Calculated properties

Task: estimate the DFT-PBE result for GeSiS₂O₂ in C2.
Answer: enthalpy of formation -1.22 eV/atom

Q: What does revTPSS give for Co₅Ir₃ in Fmm2 (biaxial ε_∥ = -3.6% in (100) ∥ {11-20}_hex of the parent lattice)?
A: The near-Fermi-level density of states (DOS, window half-width ≈ 0.4 eV) is 1.056 states/eV per atom, the electron spin polarization in an energy window around E_F is -13.12 % and the largest local spin magnetic moment μ_spin is 1.618 μ_B.

Q: What does DFT-PBE give for In₃PSb₂ (100) in I4̄m2 (4.5 Å thick film)?
A: The mean nearest-neighbor separation is 2.682 Å, the film thickness t from the outermost nuclear positions is 3.980 Å and the shortest interatomic distance is 2.505 Å.

Task: estimate the DFT-PBEsol result for SnZnHf₄ (010) in C2/m (7.3 Å thick film).
Answer: near-Fermi-level density of states (DOS, window half-width ≈ 0.2 eV) 0.906 states/eV per atom

Q: What does vdW-DF give for ferroelectric lithium tantalate (112̄0) (7.8 Å thick film)?
A: The CBM depth below vacuum is 4.05 eV.

Task: estimate the DFT-PBE result for TaW₂ in P3̄m1.
Answer: volume per atom 16.7 A^3/atom

Task: estimate the DFT (LDA) result for neutral Mn on the Ti site (MnTi) in MnTiSr₂O₆ in I4/m (40 atoms per supercell, pure elements as reference).
Answer: formation energy E_f 5.29 eV

Task: estimate the DFT-r2SCAN result for a substitutional Si impurity at the P site (SiP) (site 4 of 5) in B₆P₅As in Cm (sublattice concentration 1/15).
Answer: calculated maximum gap around the Fermi energy 1.275 eV and calculated electronic gap between occupied and empty levels 0.000 eV

Task: estimate the DFT-r2SCAN result for Au substituting for Zn in MgZnGeO4 in Imma (1 in 4).
Answer: a-axis length 5.832 Å, unit cell dimension b 5.924 Å, c 8.547 Å, average bond length at the dopant site (6 nearest neighbors) 2.267 Å and ΔV/V (per-atom volumes) 3.433 %

Q: What does SCAN give for I-Cu2WS4 in I-42m (remark: doubtful: it includes the strain energy of another functional's geometry)?
A: The enthalpy of formation is -0.54 eV/atom.

Task: estimate the PBE+D3(BJ) result for Ga2TeSe in P-3m1.
Answer: calculated minimum direct energy gap 0.404 eV
When GaTe0.5Se0.5 (alloy, monoclinic, C2/m) is measured, the band gap is 1.8 eV (nanostructure, photoluminescence).

Task: estimate the DFT-PBE result for Hg₂Cd₃S₄Se (112̄0) in R3m (4.2 Å thick film).
Answer: surface formation energy 0.19 J/m²